Simulation summary

Pb2OF2 in #115 by HSE06 → theoretical band gap 1.10 eV
BeAg2Te2 in #115 by r²SCAN → density 6.73 g/cm³, energy above competing phases 146 meV/atom, cohesive energy 2.91 eV/atom
B2 CuSc by PBEsol with the coupling to phonons → Sommerfeld coefficient γ 4.30 mJ/(mol K²)
NaAcS2 in I41/amd by HSE06 → theoretical band gap 3.52 eV
ZrNiTe5 in #63 by r2SCAN+rVV10 → net magnetic moment 0.00 μB per atom
HgTlBr3 in #62 by r2SCAN, of the electrons alone → birefringence 0.133, refractive index 2.245
AlB2-type ScB2 in P6/mmm by r²SCAN → spin polarisation of the current, negative for the minority spin 0.0 %, lowest plasma frequency of any direction 5.32 eV, highest plasma frequency of any direction 5.69 eV, resistivity times mean free path 10.6 10⁻¹⁶ Ω m², resistivity times mean free path, along the best axis 10.0 10⁻¹⁶ Ω m², resistivity times mean free path, along the worst axis 12.1 10⁻¹⁶ Ω m²
TlKCl4 in #88 by DD-RSH-CAM with spin-orbit coupling → theoretical excess of the least direct gap over the band gap by DD-RSH-CAM 0.00 eV
lanthanum oxybromide in #129 by r²SCAN → volume 21.9 Å³ per atom [measured: volume = 21.07 Å³/atom (diffraction)]
LiSbSe2 in #164 by G0W0 with spin-orbit coupling → theoretical band gap 1.07 eV
Na2KBO3 in #59 by r²SCAN → hole mass in the heaviest direction 10.75 mₑ, holes' distance to the next band at their edge 0.20 eV, electrons' least distance to the next band, among the states near their edge 2.67 eV, holes' least distance to the next band, among the states near their edge 0.03 eV
BeAlB in F-43m by r2SCAN+rVV10 → volume 10.1 Å³ per atom